Calculations on Sb_{Si} in ordered Sn1.5Si1.5N4 [P-6, no. 174] (1 out of 6) with DFT (PBEsol) yield a computed widest gap near the Fermi level of 0.728 eV and a computed gap between filled and empty levels of 0.000 eV.
Calculations on O_{i} (q = 0) in NbGaF6 [P312, no. 149] (cell size N_atoms = 24) with DFT (PBEsol) yield a computed widest gap near the Fermi level of 2.732 eV and a computed gap between filled and empty levels of 2.732 eV.
Calculations on Cu2HgSiS4 [Pmn21] with WC yield a computed widest gap near the Fermi level of 0.789 eV and a computed gap between filled and empty levels of 0.789 eV.
Calculations on Se_{O} in Sr4NiO6 [R-3c, no. 167] (4.17% Se-doped) with hybrid DFT (HSE06) yield a computed widest gap near the Fermi level of 2.083 eV and a computed gap between filled and empty levels of 2.083 eV.
Calculations on Mg2CdZn2O5 [C2] with DFT (r2SCAN) yield a computed widest gap near the Fermi level of 1.770 eV and a computed gap between filled and empty levels of 1.770 eV.
Calculations on P_{Se} in Cd3SeTe2 [Cc, no. 9] (1 out of 6) with DFT (LDA) yield a computed widest gap near the Fermi level of 0.389 eV and a computed gap between filled and empty levels of 0.000 eV.
With hybrid DFT (HSE06), we obtain for a 2D slab of In4S5Br (dopants close together) a computed widest gap near the Fermi level of 1.366 eV and a computed gap between filled and empty levels of 1.298 eV.
Calculations on Sb_{Al} in orthorhombic AgAlO2 (1 out of 8) with r²SCAN+rVV10 yield a computed widest gap near the Fermi level of 1.602 eV and a computed gap between filled and empty levels of 1.602 eV. When undoped AgAlO2 (Pna21) is measured, the band gap is 2.83 eV.
With HISS, we obtain for Hf_{Ti} in SnB2TiO6 [R-3, no. 148] (1 out of 4) a computed widest gap near the Fermi level of 3.862 eV and a computed gap between filled and empty levels of 3.862 eV.
Calculations on wurtzite-stannite Cu2CdGeS4 with hybrid DFT (HSE06) yield a computed widest gap near the Fermi level of 1.734 eV and a computed gap between filled and empty levels of 1.734 eV. Experimentally, it has a band gap of 2.05 eV (orthorhombic).
With r²SCAN+D4, we obtain for Li_{Si} (site 2 of 2) in moganite (SiO2) [C2/c, no. 15] (1 out of 18) a computed widest gap near the Fermi level of 4.589 eV and a computed gap between filled and empty levels of 0.773 eV. Measurements on undoped SiO2 (phase not stated) find a band gap of 8.8 eV.
With r²SCANh, we obtain for Pb_{Zn} in ilmenite-type ZnSnO3 (1 out of 8) a computed widest gap near the Fermi level of 2.010 eV and a computed gap between filled and empty levels of 2.010 eV. When undoped ZnSnO3 (R-3) is measured, the optical gap is 3.7 eV (at an unstated temperature, by optical absorption).